Relaxed structures from a DFT study of Sc on Al's site in AlP (F-43m)

They can include metastable forms and reference structures, such as a clean host or a free molecule. Learned potentials proposed many of the starting structures, and made any amorphous part.

A periodic cell (Al26P27Sc), relaxed in r2SCAN with forces of up to 0.12 eV/Å left:
54
Lattice="-8.2175 0 8.2175 0 8.2175 8.2175 -8.2175 8.2175 0" pbc="T T T"
Al -0.012 2.752 2.746
P -4.12 4.12 4.104
P -6.861 6.857 4.105
P -9.605 9.599 4.106
Al -8.222 2.749 5.475
Al -2.749 2.75 5.477
Al -5.488 5.488 5.474
Al -8.234 8.222 5.473
Al -2.759 8.224 5.468
Al -5.487 10.949 5.48
P -6.855 4.123 6.843
P -9.598 6.855 6.847
P -4.123 6.857 6.849
P -12.336 9.596 6.84
P -6.864 9.588 6.847
P -9.594 12.338 6.846
Al -5.478 2.755 8.209
Al -8.23 5.48 8.217
Al -2.784 5.451 8.213
Al -10.967 8.223 8.213
Al -5.488 8.224 8.221
Al -8.227 10.96 8.216
Al -2.752 10.964 8.221
Al -5.453 13.664 8.213
Sc -8.214 16.354 8.227
P -9.6 4.117 9.59
P -12.337 6.854 9.581
P -6.859 6.854 9.583
P -9.594 9.591 9.584
P -4.118 9.596 9.592
P -15.006 9.668 9.649
P -12.345 12.317 9.591
P -6.863 12.339 9.584
P -9.707 14.965 9.69
Al -10.966 5.487 10.954
Al -5.494 5.476 10.951
Al -13.688 8.225 10.969
Al -8.223 8.22 10.956
Al -2.775 8.222 10.982
Al -10.966 10.949 10.956
Al -5.491 10.965 10.952
Al -8.231 13.668 10.991
P -9.595 6.855 12.325
P -12.334 9.59 12.329
P -6.855 9.597 12.323
P -15.069 12.314 12.317
P -9.599 12.311 12.336
P -12.336 15.056 12.326
Al -8.224 5.451 13.66
Al -5.464 8.224 13.668
Al -10.959 13.691 13.699
P -9.652 9.655 15.01
P -14.967 14.965 14.957
P -12.322 12.312 15.06

A periodic cell (Al26P27Sc, charge +2), relaxed in r2SCAN with forces of up to 0.28 eV/Å left:
54
Lattice="-8.2175 0 8.2175 0 8.2175 8.2175 -8.2175 8.2175 0" pbc="T T T"
Al -2.779 2.76 0.033
Al -5.57 8.046 2.55
Al -2.802 0.053 2.802
Al -5.445 2.799 2.796
Al -0.239 3.064 3.057
P -4.039 4.165 4.149
P -6.871 6.827 4.101
P -9.54 9.591 4.154
Al -5.312 0.127 5.43
Al -10.934 5.48 5.485
Al -5.469 5.487 5.49
Al -8.151 8.214 5.516
Al -5.471 10.934 5.512
Al -10.838 11.099 5.522
P -6.876 4.093 6.815
P -9.539 6.839 6.835
P -12.133 9.641 6.814
P -4.111 6.881 6.88
P -6.838 9.619 6.888
P -9.497 12.502 6.974
Sc -0.76 7.578 7.661
Al -5.575 2.545 8.035
Al -8.159 5.501 8.209
Al -10.841 8.226 8.218
Al -13.525 5.431 8.336
Al -5.472 8.254 8.264
Al -8.152 11.008 8.287
Al -11.158 13.594 8.331
P -15.074 8.746 8.743
P -9.548 4.137 9.573
P -12.144 6.829 9.619
P -6.847 6.878 9.607
P -9.548 9.632 9.61
P -4.12 9.636 9.636
P -12.546 12.155 9.569
P -6.805 12.393 9.646
P -9.837 14.907 9.8
Al -5.48 5.504 10.937
Al -11.028 10.929 10.927
Al -8.16 8.289 10.984
Al -8.267 13.651 11.018
Al -10.849 5.512 11.053
P -12.542 9.577 12.154
P -9.665 12.286 12.306
P -12.331 15.054 12.344
P -9.52 6.965 12.436
P -6.807 9.642 12.37
P -15.017 12.437 12.442
Al -11.15 8.316 13.577
Al -8.27 10.98 13.66
Al -16.34 13.823 13.776
P -9.807 9.723 14.909
P -12.314 12.333 15.06
P -14.673 15.329 15.326

A periodic cell (Al26P27Sc, charge -2), relaxed in r2SCAN:
54
Lattice="-8.2175 0 8.2175 0 8.2175 8.2175 -8.2175 8.2175 0" pbc="T T T"
Al -5.476 8.201 2.751
P -4.102 4.097 4.115
P -6.844 6.833 4.106
P -9.574 9.58 4.111
Al -8.21 2.749 5.483
Al -10.934 5.469 5.5
Al -5.477 5.472 5.49
Al -8.201 8.204 5.484
Al -2.722 8.201 5.487
Al -10.946 10.922 5.489
Al -8.211 13.655 5.483
P -6.833 4.118 6.85
P -6.83 9.591 6.84
P -4.093 6.836 6.859
P -9.575 6.859 6.864
P -12.331 9.575 6.862
P -9.581 12.301 6.854
Al -10.946 2.748 8.225
Al -8.21 5.467 8.226
Sc -16.416 8.232 8.233
Al -10.948 8.205 8.237
Al -5.473 8.209 8.215
Al -8.21 10.93 8.225
Al -13.686 10.968 8.227
Al -10.943 13.655 8.225
Al -5.48 13.655 8.222
P -9.584 4.117 9.604
P -12.333 6.834 9.592
P -6.843 6.859 9.585
P -9.591 9.59 9.608
P -4.092 9.579 9.59
P -12.329 12.327 9.596
P -6.842 12.304 9.593
P -14.965 9.695 9.693
P -9.648 14.955 9.662
Al -10.943 5.474 10.96
Al -5.483 5.471 10.952
Al -8.216 8.206 10.964
Al -5.479 10.925 10.959
Al -16.427 10.97 10.976
Al -10.949 10.956 10.976
Al -8.213 13.655 10.963
Al -10.939 16.408 10.962
P -9.575 6.836 12.34
P -12.317 9.566 12.337
P -6.845 9.581 12.34
P -15.054 12.334 12.318
P -12.317 15.062 12.335
P -9.58 12.331 12.352
Al -13.685 10.957 13.696
Al -13.699 16.406 13.705
P -9.663 9.684 14.985
P -14.994 14.953 14.999
P -12.305 12.326 15.074

A periodic cell (Al26P27Sc, charge -2, atomic moments summing to 0.4 μB), relaxed in r2SCAN:
54
Lattice="-8.2175 0 8.2175 0 8.2175 8.2175 -8.2175 8.2175 0" pbc="T T T"
Sc -8.205 8.203 0.007
Al -8.215 5.472 2.745
Al -5.474 8.205 2.75
P -4.111 4.119 4.108
P -6.853 6.851 4.116
P -9.588 9.595 4.103
Al -5.477 5.488 5.483
Al -0.005 5.467 5.469
Al -8.217 8.222 5.48
Al -2.737 8.204 5.475
Al -10.963 10.944 5.478
P -6.843 4.115 6.842
P -9.589 6.855 6.848
P -12.339 9.596 6.848
P -6.84 9.597 6.845
P -9.589 12.324 6.843
P -4.106 6.85 6.853
Al -10.963 2.755 8.21
Al -5.468 2.758 8.227
Al -8.217 5.47 8.218
Al -10.964 8.22 8.218
Al -5.47 8.22 8.219
Al -8.218 10.948 8.218
Al -10.958 13.684 8.218
Al -5.479 13.685 8.218
P -9.592 4.117 9.592
P -12.331 6.852 9.58
P -6.846 6.854 9.588
P -9.595 9.596 9.59
P -4.098 9.597 9.586
P -12.324 12.332 9.586
P -6.849 12.326 9.59
P -14.973 9.686 9.686
P -9.672 14.978 9.675
Al -8.212 2.755 10.969
Al -10.961 5.487 10.951
Al -8.219 8.222 10.957
Al -5.475 10.945 10.956
Al -10.964 10.96 10.972
Al -13.694 13.682 10.958
Al -10.97 16.428 10.972
P -9.585 6.849 12.317
P -12.321 9.578 12.33
P -6.848 9.596 12.33
P -15.068 12.33 12.327
P -9.581 12.332 12.327
P -12.324 15.066 12.327
Al -13.681 10.959 13.687
Al -8.224 10.97 13.687
Al -10.954 13.68 13.698
Al -13.682 16.428 13.679
P -9.67 9.678 14.978
P -14.983 14.973 14.968
P -12.324 12.332 15.07

A periodic cell (Al26P27Sc, charge -1, atomic moments summing to 0.2 μB), relaxed in r2SCAN with forces of up to 0.17 eV/Å left:
54
Lattice="-8.2175 0 8.2175 0 8.2175 8.2175 -8.2175 8.2175 0" pbc="T T T"
Sc -8.2 8.182 0.026
Al -5.481 8.224 2.748
P -4.116 4.117 4.108
P -6.86 6.857 4.104
P -9.592 9.598 4.106
Al -8.223 2.752 5.482
Al -10.954 5.48 5.489
Al -5.487 5.491 5.48
Al -8.222 8.223 5.48
Al -10.96 10.954 5.481
Al -8.223 13.674 5.466
P -6.85 4.129 6.843
P -12.339 9.596 6.849
P -6.849 9.601 6.842
P -9.592 12.329 6.85
P -9.591 6.865 6.854
P -4.109 6.855 6.852
Al -10.957 2.752 8.222
Al -5.481 2.762 8.216
Al -8.223 5.483 8.22
Al -10.963 8.224 8.222
Al -5.486 8.223 8.215
Al -8.225 10.953 8.218
Al -10.974 13.674 8.219
Al -5.473 13.671 8.218
P -9.597 4.128 9.595
P -12.34 6.856 9.584
P -6.856 6.864 9.585
P -9.599 9.6 9.595
P -4.112 9.597 9.587
P -12.341 12.33 9.59
P -6.858 12.33 9.585
P -15.001 9.686 9.662
P -9.674 14.977 9.67
Al -8.225 2.764 10.967
Al -10.96 5.492 10.957
Al -5.491 5.482 10.951
Al -8.227 8.222 10.959
Al -2.753 8.218 10.967
Al -10.963 10.962 10.967
Al -5.491 10.955 10.954
Al -8.225 13.671 10.974
P -9.589 6.855 12.334
P -12.326 9.582 12.334
P -6.858 9.598 12.329
P -15.068 12.334 12.318
P -9.593 12.329 12.347
P -12.332 15.072 12.329
Al -10.954 8.223 13.703
Al -5.48 8.218 13.686
Al -13.696 10.963 13.694
P -9.64 9.66 15.02
P -14.992 14.977 14.986
P -12.316 12.326 15.069

A periodic cell (Al63P64Sc), relaxed in r2SCAN:
128
Lattice="-10.9567 0 10.9567 0 10.9567 10.9567 -10.9567 10.9567 0" pbc="T T T"
Al -5.481 2.738 2.743
Al -8.217 5.476 2.741
Al -2.74 5.48 2.741
Al -5.476 8.214 2.739
Al -8.191 10.957 2.766
Al -10.955 13.717 2.764
P -4.109 4.109 4.109
P -6.848 6.848 4.109
P -9.587 9.585 4.111
P -12.33 12.327 4.111
Al -8.215 2.738 5.477
Al -2.742 2.739 5.482
Al -5.478 5.479 5.478
Al -13.697 8.211 5.485
Al -8.218 8.214 5.481
Al -2.738 8.214 5.476
Al -10.96 10.954 5.479
Al -5.477 10.95 5.479
Al -8.218 13.689 5.481
Al -10.955 16.431 5.479
P -6.848 4.11 6.847
P -9.588 6.846 6.848
P -4.109 6.848 6.847
P -12.327 9.586 6.85
P -6.848 9.585 6.848
P -15.069 12.324 6.845
P -9.59 12.322 6.849
P -12.328 15.067 6.847
Al -5.476 2.739 8.215
Al -10.957 2.759 8.196
Al -13.693 5.473 8.22
Al -8.216 5.48 8.217
Al -2.741 5.476 8.216
Al -16.428 8.211 8.217
Al -10.957 8.215 8.218
Al -5.481 8.214 8.218
Al -13.698 10.956 8.216
Al -8.218 10.954 8.218
Al -2.763 10.955 8.195
Al -10.959 13.694 8.216
Al -5.479 13.689 8.22
Al -8.215 16.423 8.217
Al -10.954 19.142 8.188
P -9.585 4.11 9.586
P -12.325 6.845 9.589
P -6.847 6.846 9.589
P -15.064 9.586 9.587
P -9.588 9.585 9.588
P -4.112 9.585 9.588
P -17.802 12.325 9.584
P -12.327 12.324 9.586
P -6.849 12.322 9.59
P -15.067 15.066 9.585
P -9.588 15.06 9.588
P -12.326 17.802 9.588
Al -10.957 5.474 10.959
Al -13.695 8.214 10.957
Al -8.218 8.214 10.958
Al -16.433 10.954 10.955
Al -10.957 10.955 10.957
Al -5.479 10.954 10.961
Al -19.149 13.718 10.957
Al -13.697 13.695 10.954
Al -8.216 13.694 10.96
Al -2.762 13.716 10.957
Al -16.435 16.431 10.957
Al -10.956 16.43 10.957
Al -5.477 16.429 10.958
Al -13.726 19.142 10.959
Al -8.186 19.141 10.955
Sc -10.953 21.891 10.961
P -12.329 4.108 12.33
P -15.066 6.845 12.325
P -9.588 6.845 12.326
P -17.802 9.585 12.327
P -12.325 9.585 12.326
P -6.849 9.586 12.328
P -15.063 12.323 12.324
P -9.587 12.324 12.328
P -4.11 12.326 12.331
P -17.79 15.075 12.329
P -12.325 15.061 12.325
P -6.847 15.065 12.329
P -15.08 17.785 12.332
P -9.588 17.802 12.327
P -20.461 12.408 12.408
P -12.418 20.45 12.418
Al -10.956 8.214 13.697
Al -13.695 10.954 13.696
Al -8.216 10.955 13.699
Al -16.432 13.69 13.696
Al -10.955 13.694 13.698
Al -19.175 16.431 13.695
Al -13.697 16.424 13.698
Al -10.96 19.142 13.727
Al -16.441 19.167 13.698
Al -13.723 21.908 13.725
P -12.325 6.845 15.067
P -15.065 9.584 15.065
P -9.586 9.585 15.065
P -17.79 12.325 15.08
P -12.324 12.323 15.065
P -6.845 12.324 15.07
P -20.541 15.074 15.08
P -15.065 15.057 15.068
P -9.585 15.065 15.067
P -17.805 17.796 15.067
P -12.332 17.785 15.082
P -15.08 20.534 15.08
Al -10.954 10.953 16.435
Al -13.694 13.689 16.436
Al -16.434 16.426 16.436
Al -10.956 16.43 16.437
Al -19.173 19.168 16.43
Al -16.435 21.906 16.436
P -12.326 9.584 17.803
P -15.078 12.324 17.793
P -9.585 12.325 17.803
P -17.803 15.057 17.805
P -12.327 15.073 17.793
P -20.537 17.785 17.791
P -15.063 17.795 17.806
P -17.79 20.535 17.792
Al -19.146 21.909 19.147
P -12.405 12.403 20.467
P -15.078 15.073 20.543
P -17.788 17.785 20.539
P -20.451 20.45 20.453

A periodic cell (Al26P27Sc), relaxed in HSE06 with forces of up to 0.13 eV/Å left:
54
Lattice="-8.2175 0 8.2175 0 8.2175 8.2175 -8.2175 8.2175 0" pbc="T T T"
Al -0.013 2.75 2.742
P -4.121 4.123 4.109
P -6.863 6.855 4.101
P -9.594 9.59 4.107
Al -5.463 0.01 5.455
Al -2.748 2.742 5.472
Al -5.494 5.489 5.478
Al -0.01 5.455 5.451
Al -8.226 8.219 5.481
Al -5.484 10.953 5.474
P -6.859 4.116 6.844
P -9.6 6.849 6.843
P -4.115 6.854 6.845
P -12.334 9.597 6.846
P -6.856 9.596 6.848
P -9.601 12.334 6.845
Al -5.483 2.749 8.213
Al -8.224 5.484 8.215
Al -2.775 5.457 8.218
Al -10.966 8.218 8.213
Al -5.491 8.214 8.216
Al -8.23 10.959 8.216
Al -2.749 10.961 8.221
Al -5.459 13.673 8.213
Sc -8.216 16.357 8.227
P -9.595 4.12 9.584
P -12.338 6.856 9.585
P -6.856 6.85 9.592
P -9.6 9.592 9.584
P -4.126 9.593 9.583
P -15.022 9.656 9.639
P -12.341 12.316 9.582
P -6.856 12.332 9.582
P -9.693 14.986 9.68
Al -10.964 5.485 10.954
Al -5.487 5.471 10.954
Al -13.695 8.228 10.966
Al -8.228 8.22 10.955
Al -2.774 8.229 10.976
Al -10.966 10.955 10.959
Al -5.488 10.961 10.958
Al -8.23 13.669 10.979
P -9.596 6.854 12.327
P -12.331 9.585 12.326
P -6.857 9.592 12.324
P -15.078 12.318 12.318
P -9.594 12.318 12.336
P -12.335 15.066 12.324
Al -10.97 8.227 13.689
Al -8.226 10.961 13.692
Al -10.968 13.688 13.697
P -9.642 9.645 15.021
P -14.981 14.983 14.968
P -12.328 12.312 15.07

A periodic cell (Al26P27Sc, charge +2), relaxed in HSE06:
54
Lattice="-8.2175 0 8.2175 0 8.2175 8.2175 -8.2175 8.2175 0" pbc="T T T"
Al -2.786 2.76 0.027
Al -5.309 5.431 0.125
Al -5.578 8.052 2.535
Al -2.806 0.051 2.8
Al -5.448 2.795 2.793
Al -0.246 3.074 3.065
P -4.039 4.158 4.145
P -6.862 6.83 4.098
P -9.541 9.586 4.153
Al -5.312 0.128 5.434
Al -10.931 5.477 5.483
Al -5.463 5.486 5.49
Al -8.148 8.212 5.515
Al -5.468 10.924 5.513
Al -10.832 11.099 5.519
P -6.868 4.092 6.819
P -9.538 6.837 6.834
P -12.131 9.645 6.815
P -4.1 6.88 6.878
P -6.842 9.616 6.892
P -9.499 12.501 6.978
Sc -0.746 7.601 7.676
Al -5.581 2.532 8.039
Al -8.156 5.5 8.209
Al -10.839 8.226 8.218
Al -5.469 8.248 8.257
Al -8.156 11.007 8.286
Al -11.159 13.59 8.337
P -15.095 8.749 8.743
P -9.553 4.137 9.567
P -12.142 6.832 9.625
P -6.85 6.883 9.606
P -9.55 9.632 9.612
P -4.123 9.633 9.63
P -12.553 12.142 9.566
P -6.809 12.39 9.645
P -9.83 14.912 9.793
Al -5.476 5.507 10.927
Al -11.026 10.932 10.928
Al -8.164 8.288 10.986
Al -8.261 13.655 11.017
Al -10.845 5.511 11.055
P -12.549 9.575 12.139
P -9.655 12.285 12.306
P -12.332 15.051 12.346
P -9.526 6.973 12.443
P -6.809 9.639 12.371
P -15.003 12.44 12.444
Al -11.155 8.327 13.577
Al -8.264 10.979 13.665
Al -16.35 13.817 13.773
P -9.801 9.721 14.913
P -12.322 12.338 15.056
P -14.675 15.337 15.339

A periodic cell (Al26P27Sc, charge -2), relaxed in HSE06 with forces of up to 0.12 eV/Å left:
54
Lattice="-8.2175 0 8.2175 0 8.2175 8.2175 -8.2175 8.2175 0" pbc="T T T"
Al -5.48 8.197 2.745
P -4.103 4.091 4.117
P -6.85 6.842 4.11
P -9.575 9.581 4.107
Al -8.214 2.744 5.486
Al -10.936 5.464 5.499
Al -5.478 5.477 5.487
Al -8.207 8.209 5.49
Al -2.717 8.198 5.493
Al -10.939 10.925 5.494
Al -8.211 13.663 5.487
P -6.83 4.113 6.843
P -6.826 9.591 6.839
P -4.096 6.838 6.86
P -9.574 6.851 6.865
P -12.333 9.579 6.859
P -9.577 12.308 6.86
Al -10.94 2.742 8.22
Al -8.208 5.459 8.226
Sc -16.416 8.221 8.234
Al -10.943 8.21 8.231
Al -5.475 8.209 8.219
Al -8.21 10.927 8.224
Al -13.695 10.962 8.23
Al -10.937 13.668 8.226
Al -5.484 13.666 8.225
P -9.59 4.115 9.605
P -12.326 6.84 9.587
P -6.844 6.854 9.587
P -9.592 9.59 9.611
P -4.09 9.58 9.59
P -12.327 12.326 9.587
P -6.847 12.307 9.588
P -14.979 9.675 9.683
P -9.636 14.966 9.658
Al -10.946 5.476 10.962
Al -8.213 8.208 10.964
Al -5.483 10.927 10.954
Al -16.426 10.967 10.968
Al -10.951 10.958 10.979
Al -13.699 13.684 10.953
Al -8.209 13.664 10.961
Al -10.936 16.406 10.958
P -9.574 6.838 12.338
P -12.316 9.557 12.336
P -6.844 9.584 12.34
P -15.061 12.333 12.318
P -12.317 15.065 12.335
P -9.573 12.332 12.35
Al -13.682 10.959 13.692
Al -13.703 16.406 13.707
P -9.65 9.665 14.997
P -15.001 14.964 15.007
P -12.309 12.326 15.083

A periodic cell (Al26P27Sc, charge -1, net moment 1 μB), relaxed in HSE06:
54
Lattice="-8.2175 0 8.2175 0 8.2175 8.2175 -8.2175 8.2175 0" pbc="T T T"
Al -5.482 8.217 2.747
P -4.118 4.117 4.109
P -6.859 6.856 4.107
P -9.593 9.599 4.106
Al -2.744 2.737 5.481
Al -8.226 2.755 5.481
Al -10.954 5.476 5.489
Al -5.489 5.492 5.482
Al -8.222 8.224 5.48
Al -2.742 8.219 5.48
Al -8.221 13.677 5.467
P -6.847 4.125 6.843
P -12.339 9.597 6.85
P -6.849 9.6 6.843
P -9.592 12.328 6.85
P -9.591 6.863 6.853
P -4.112 6.854 6.853
Al -10.959 2.755 8.217
Al -5.48 2.762 8.222
Al -8.223 5.479 8.219
Al -10.963 8.224 8.222
Al -5.484 8.224 8.218
Al -8.223 10.954 8.22
Al -10.972 13.678 8.22
Al -5.477 13.678 8.22
Sc -8.204 16.4 8.237
P -9.599 4.125 9.597
P -12.337 6.856 9.584
P -6.856 6.862 9.585
P -9.599 9.599 9.595
P -4.108 9.598 9.588
P -12.338 12.332 9.589
P -6.857 12.329 9.587
P -14.99 9.688 9.673
P -9.684 14.972 9.681
Al -8.22 2.763 10.967
Al -10.961 5.492 10.956
Al -5.491 5.48 10.952
Al -8.224 8.224 10.96
Al -2.755 8.216 10.971
Al -10.964 10.964 10.968
Al -5.49 10.953 10.953
Al -8.223 13.678 10.971
P -9.589 6.854 12.33
P -12.329 9.581 12.331
P -6.856 9.6 12.332
P -15.069 12.335 12.32
P -9.59 12.332 12.342
P -12.331 15.068 12.33
Al -5.476 8.216 13.683
Al -13.695 10.964 13.694
P -9.656 9.666 15.002
P -14.982 14.972 14.974
P -12.321 12.331 15.072

A periodic cell (Al26P27Sc), relaxed in DD-RSH-CAM with forces of up to 0.13 eV/Å left:
54
Lattice="-8.2175 0 8.2175 0 8.2175 8.2175 -8.2175 8.2175 0" pbc="T T T"
Al -0.012 2.75 2.743
P -4.121 4.123 4.109
P -6.863 6.855 4.101
P -9.594 9.59 4.107
Al -5.463 0.009 5.455
Al -2.748 2.742 5.472
Al -5.494 5.488 5.479
Al -0.009 5.454 5.451
Al -8.226 8.219 5.481
Al -5.485 10.953 5.474
P -6.859 4.115 6.844
P -9.6 6.849 6.843
P -4.115 6.854 6.845
P -12.334 9.597 6.846
P -6.856 9.596 6.848
P -9.601 12.334 6.845
Al -5.483 2.75 8.213
Al -8.224 5.484 8.215
Al -2.775 5.457 8.219
Al -10.966 8.218 8.212
Al -5.491 8.214 8.216
Al -8.23 10.959 8.216
Al -2.75 10.961 8.22
Al -5.458 13.673 8.213
Sc -8.217 16.36 8.227
P -9.595 4.12 9.584
P -12.338 6.856 9.585
P -6.856 6.85 9.592
P -9.6 9.592 9.584
P -4.126 9.594 9.583
P -15.02 9.657 9.641
P -12.342 12.316 9.582
P -6.855 12.332 9.582
P -9.693 14.985 9.68
Al -10.964 5.485 10.954
Al -5.487 5.471 10.954
Al -13.694 8.228 10.967
Al -8.228 8.22 10.955
Al -2.774 8.228 10.976
Al -10.966 10.955 10.959
Al -5.487 10.961 10.958
Al -8.23 13.669 10.98
P -9.595 6.854 12.327
P -12.331 9.586 12.326
P -6.857 9.592 12.324
P -15.078 12.318 12.318
P -9.594 12.318 12.336
P -12.335 15.066 12.324
Al -10.971 8.227 13.688
Al -8.227 10.961 13.691
Al -10.968 13.688 13.697
P -9.644 9.647 15.018
P -14.98 14.982 14.967
P -12.327 12.312 15.069

A periodic cell (Al26P27Sc, charge +2), relaxed in DD-RSH-CAM:
54
Lattice="-8.2175 0 8.2175 0 8.2175 8.2175 -8.2175 8.2175 0" pbc="T T T"
Al -2.786 2.759 0.027
Al -5.308 5.431 0.126
Al -5.579 8.053 2.535
Al -2.807 0.05 2.8
Al -5.448 2.794 2.794
Al -0.244 3.071 3.062
P -4.039 4.158 4.145
P -6.862 6.83 4.098
P -9.541 9.585 4.153
Al -5.311 0.128 5.434
Al -10.931 5.476 5.483
Al -5.463 5.486 5.491
Al -8.148 8.212 5.515
Al -5.468 10.923 5.513
Al -10.832 11.099 5.519
P -6.868 4.092 6.819
P -9.538 6.837 6.834
P -12.13 9.646 6.816
P -4.099 6.88 6.878
P -6.841 9.616 6.892
P -9.499 12.503 6.98
Sc -0.745 7.599 7.673
Al -5.582 2.531 8.039
Al -8.156 5.5 8.21
Al -10.839 8.226 8.218
Al -5.469 8.248 8.257
Al -8.156 11.007 8.286
Al -11.16 13.588 8.338
P -15.097 8.751 8.746
P -9.553 4.136 9.566
P -12.142 6.833 9.625
P -6.85 6.883 9.606
P -9.55 9.632 9.612
P -4.123 9.634 9.63
P -12.554 12.141 9.566
P -6.808 12.391 9.646
P -9.832 14.91 9.794
Al -5.476 5.507 10.927
Al -11.026 10.932 10.928
Al -8.163 8.288 10.986
Al -8.261 13.655 11.017
Al -10.845 5.51 11.055
P -12.55 9.576 12.138
P -9.654 12.285 12.306
P -12.333 15.051 12.346
P -9.526 6.974 12.443
P -6.808 9.64 12.372
P -15.002 12.439 12.443
Al -11.157 8.328 13.575
Al -8.264 10.979 13.665
Al -16.349 13.817 13.772
P -9.804 9.721 14.91
P -12.322 12.339 15.057
P -14.671 15.338 15.34

A periodic cell (Al26P27Sc, charge -2), relaxed in DD-RSH-CAM with forces of up to 0.12 eV/Å left:
54
Lattice="-8.2175 0 8.2175 0 8.2175 8.2175 -8.2175 8.2175 0" pbc="T T T"
Sc -8.199 8.213 0.016
Al -5.479 8.197 2.746
P -4.103 4.091 4.117
P -6.849 6.843 4.11
P -9.574 9.581 4.109
Al -8.213 2.745 5.485
Al -10.935 5.464 5.5
Al -5.478 5.476 5.486
Al -8.206 8.208 5.491
Al -2.718 8.198 5.492
Al -10.938 10.925 5.494
Al -8.212 13.662 5.485
P -6.831 4.114 6.843
P -6.827 9.591 6.839
P -4.096 6.839 6.86
P -9.574 6.851 6.866
P -12.332 9.579 6.86
P -9.576 12.309 6.86
Al -10.941 2.743 8.221
Al -8.208 5.46 8.226
Al -10.942 8.209 8.231
Al -5.476 8.209 8.219
Al -8.21 10.926 8.224
Al -13.694 10.963 8.23
Al -10.94 13.666 8.225
Al -5.482 13.665 8.226
P -9.589 4.115 9.605
P -12.326 6.841 9.587
P -6.845 6.855 9.587
P -9.592 9.59 9.61
P -4.091 9.58 9.589
P -12.326 12.326 9.588
P -6.847 12.308 9.587
P -14.981 9.674 9.681
P -9.64 14.966 9.661
Al -10.946 5.475 10.962
Al -8.214 8.208 10.963
Al -5.483 10.927 10.954
Al -16.426 10.967 10.969
Al -10.95 10.956 10.978
Al -13.7 13.684 10.952
Al -8.208 13.663 10.964
Al -10.939 16.41 10.961
P -9.574 6.839 12.339
P -12.316 9.559 12.336
P -6.845 9.584 12.339
P -15.06 12.333 12.319
P -9.575 12.332 12.35
P -12.317 15.064 12.335
Al -13.683 10.957 13.693
Al -13.7 16.409 13.704
P -9.648 9.664 14.999
P -14.998 14.964 15.004
P -12.309 12.326 15.082

A periodic cell (Al26P27Sc, charge -1, net moment 1 μB), relaxed in DD-RSH-CAM:
54
Lattice="-8.2175 0 8.2175 0 8.2175 8.2175 -8.2175 8.2175 0" pbc="T T T"
Al -5.48 8.218 2.749
Al -2.757 0.001 2.756
P -4.118 4.117 4.109
P -6.859 6.857 4.107
P -9.592 9.599 4.107
Al -8.226 2.756 5.48
Al -10.953 5.476 5.49
Al -5.489 5.491 5.481
Al -8.221 8.223 5.481
Al -2.742 8.219 5.479
Al -10.96 10.955 5.482
Al -8.223 13.676 5.465
P -6.848 4.125 6.843
P -6.849 9.6 6.843
P -9.591 6.863 6.854
P -4.112 6.854 6.853
P -12.338 9.598 6.851
P -9.592 12.328 6.85
Al -10.96 2.756 8.218
Al -5.479 2.763 8.222
Al -8.223 5.48 8.219
Al -10.961 8.224 8.222
Al -5.486 8.224 8.217
Al -8.223 10.953 8.22
Al -10.973 13.676 8.219
Al -5.475 13.676 8.221
Sc -8.205 16.395 8.236
P -9.598 4.126 9.597
P -12.337 6.857 9.585
P -6.857 6.863 9.584
P -9.599 9.6 9.595
P -4.109 9.598 9.587
P -12.338 12.332 9.59
P -6.857 12.33 9.587
P -14.991 9.687 9.672
P -9.686 14.971 9.684
Al -8.221 2.764 10.968
Al -10.961 5.491 10.956
Al -5.492 5.48 10.951
Al -8.224 8.224 10.958
Al -10.963 10.963 10.967
Al -5.491 10.953 10.953
Al -8.223 13.676 10.974
P -9.589 6.855 12.33
P -12.328 9.583 12.332
P -6.856 9.6 12.331
P -15.068 12.335 12.32
P -9.592 12.332 12.342
P -12.331 15.067 12.33
Al -5.474 8.219 13.681
Al -13.696 10.963 13.695
P -9.656 9.666 15.003
P -14.979 14.972 14.971
P -12.321 12.331 15.071
